Calculated properties

Compound & Space group & System & experiment & Method & Remark & Result \\
\hline
SbVC2 & - & sheet, +2.4% biaxial strain in its plane & - & optB88-vdW & - & E$_{strain}$ 18.06 meV per atom; mean normal membrane stress (tension positive) 4.797 N/m \\
rhombohedral Y$_{4}$Te$_{2}$Se & R$\bar{3}$m, no. 166 & - & - & PET-MAD-S 1.6 (machine-learned potential) & - & ΔH$_{f}$ -1.4 eV per atom \\
B2 YZn & Pm-3m & at 6 GPa & - & r2SCAN & - & density of states N(E) averaged over approximately E$_{F}$ ± 0.2 eV 0.938 states/eV per atom; average Fermi velocity 3.550 10⁵ m/s \\
orthorhombic ordered Sn$_{0.4}$Ge$_{0.3}$Si$_{0.3}$ & Imm2, no. 44 & +0.75% axial strain in the [001] direction & - & PBE & doubtful & density of states N(E) averaged over approximately E$_{F}$ ± 0.2 eV 0.082 states/eV per atom \\
tetragonal Al$_{2}$Ru & I4/mmm, no. 139 & at a pressure of 10 GPa & - & TPSS & without LO-TO splitting & ω$_{max}$(Γ) 476 cm-1 \\
wurtzite CdTe & P6$_{3}$mc, no. 186 & - & CdTe (F-43m): shear modulus 14.2 GPa, Young's modulus 36.5 GPa (polycrystal, 298 K, hot-pressed Irtran) & Stillinger-Weber (force field) & - & Voigt–Reuss–Hill shear modulus 19.95 GPa; modulus of elasticity (Hill average) 51.78 GPa; c$_{11}$ 70.61 GPa; c$_{12}$ 30.38 GPa; c$_{13}$ 26.97 GPa; c$_{33}$ 74.12 GPa \\
t-ZrO$_{2}$ & - & - & electronic permittivity 4.9 (tetragonal, average over directions); ZrO2 (baddeleyite, P21/c): size of the birefringence 0.07 (single crystal, at 589 nm); ZrO2 (tetragonal, P42/nmc): refractive index 2.05 (film, visible region, approximate) & r2SCAN & - & average electronic part of the relative permittivity 5.074; directionally averaged long-wavelength refractive index 2.253; n$_{e}$ − n$_{o}$ -0.132 \\
cubic perovskite SnCsBr$_{3}$ & - & +2.4% biaxial (111) strain at constant perpendicular cell length & - & HSE06 & - & computed band gap 0.9 eV \\
SiS2-type BeCl$_{2}$ & - & - & volume 22.58 Å³/atom (diffraction) & r2SCAN+D4 & - & volume 22 Å³ per atom \\
orthorhombic Ga$_{2}$Sc$_{2}$YN$_{5}$ & Imm2, no. 44 & - & - & AM05 & - & direction-averaged hole mass m$_{h}$ (harmonic mean) 0.426 m₀ \\
trigonal ordered Zr$_{0.5}$Ti$_{0.5}$S$_{2}$ & P$\bar{3}$m1, no. 164 & +2.4% equibiaxial strain in (0001) & - & LDA & doubtful: the gap is so narrow that the bands may be crossed or inverted & computed min. direct gap 0.092 eV \\
hexagonal ZrSiC$_{2}$ & P6$_{3}$mc, no. 186 & - & - & r2SCAN+D3(BJ) & - & direction-averaged hole mass m$_{h}$ (harmonic mean) 0.697 m₀ \\
tetragonal Ti$_{2}$NaCAs & P4mm, no. 99 & -1.2% axial strain in the [100] direction & - & PBEsol & - & computed band gap 0.0 eV \\
orthorhombic AgTiCo$_{2}$ & Pmm2, no. 25 & in the unit cell of Co$_{2}$NiAg & - & PBEsol & - & magnetization M 0.3 Bohr magnetons per atom \\
monoclinic ordered In$_{0.25}$Al$_{0.75}$As & P2/m, no. 10 & - & - & rev-vdW-DF2 & - & volume 20 Å³ per atom \\
monoclinic Ag$_{5}$In$_{3}$S$_{4}$ & Cm, no. 8 & at a pressure of 1 GPa & - & PBEsol & - & distance from S to its farthest first-shell neighbor 2.777 Å; relative change in volume ΔV/V$_{0}$ -3.262 % \\
Cs3RbF4 & Cmmm & -0.75% uniaxial strain along [100] & - & PET-MAD-S 1.6 (machine-learned potential) & - & volume 26 Å³ per atom \\
rhombohedral ordered NaTa$_{0.5}$Nb$_{0.5}$O$_{3}$ & R3, no. 146 & +0.5% axial strain in the [0001] direction & - & HSE06@PBE & - & computed band gap 4.6 eV \\
SnO & - & two-dimensional structure, uniaxial strain ε$_{xx}$ = +4.8%, x ∥ shortest lattice vector & - & PET-OMAD-S (machine-learned potential) & without LO-TO splitting & ω$_{max}$(Γ) 472 cm-1 \\
hexagonal MgCsCl$_{3}$ & P6$_{3}$/mmc, no. 194 & -2.4% equibiaxial strain in (0001) & unstrained MgCsCl3 (P63/mmc): band gap 8.5 eV & r2SCAN+D3(BJ) & - & computed band gap 6.0 eV \\
trigonal GaIn$_{2}$Sb$_{3}$ & P3m1, no. 156 & - & - & LDA & - & density of states N(E) averaged over approximately E$_{F}$ ± 0.2 eV 0.048 states/eV per atom \\
cubic ordered Ba$_{0.75}$Sr$_{0.25}$O & Pm$\bar{3}$m, no. 221 & - & - & PET-OMat-S (machine-learned potential) & - & volume 21 Å³ per atom \\
TaNbV2O10 & Pm & +1% biaxial strain in the (100) plane, other dimensions held & - & WC & - & computed min. direct gap 1.694 eV \\
trigonal Al$_{2}$FeF$_{9}$ & P$\bar{3}$m1, no. 164 & -1% equibiaxial strain in (0001) & - & PET-OMat-S (machine-learned potential) & - & volume 13 Å³ per atom \\
trigonal ordered CuAl$_{0.5}$Ga$_{0.5}$O$_{2}$ & P$\bar{3}$m1, no. 164 & - & - & rSCAN & doubtful & direction-averaged hole mass m$_{h}$ (harmonic mean) 4.180 m₀ \\
hexagonal ordered W$_{0.5}$Mo$_{0.5}$S$_{2}$ & P$\bar{6}$m2, no. 187 & uniaxially strained by +2% along [11$\bar{2}$0], zero transverse strain & - & PBE+D3(BJ) & without LO-TO splitting & ω$_{max}$(Γ) 462 cm-1 \\
rhombohedral CuSbF$_{4}$ & R$\bar{3}$m, no. 166 & - & - & r2SCAN & - & m$_{e}$* 1.15 m₀ \\
Au2In & P63/mmc & - & - & MACE-MPA-0 (machine-learned potential) & - & ΔH$_{f}$ -0.1 eV per atom \\
TiPtNi & Imm2 & - & - & PET-OMat-S (machine-learned potential) & - & lowest zone-center optical phonon frequency (negative if imaginary) 135.6 cm-1 \\
tetragonal CrTiN$_{2}$ & P4/mmm, no. 123 & +1.2% equibiaxial strain in (110) & - & PBEsol & - & length of lattice vector a 2.950 Å; cell length c 4.183 Å; density ρ 5.833 g cm⁻³; nearest-neighbor distance averaged over all atoms 2.068 Å; distance from nitrogen to the closest atom in its first coordination shell 2.068 Å; distance from N to its farthest first-shell neighbor 2.104 Å \\
anti-NiAs-type NbN & - & relaxed from P63/mmc polymorph 2 & a = 2.968, c = 5.549 Å (δ', anti-NiAs type, 298 K); NbN (hexagonal): density 8.4 g/cm³ & r2SCAN & - & density ρ 8.333 g cm⁻³; nearest-neighbor distance averaged over all atoms 2.210 Å; length of lattice vector a 2.970 Å; cell length c 5.579 Å; shortest interatomic distance involving Nb 2.210 Å \\
monoclinic Sn$_{4}$Cu$_{3}$Au & C2/m, no. 12 & - & - & PBE & - & ΔH$_{f}$ -0.1 eV per atom \\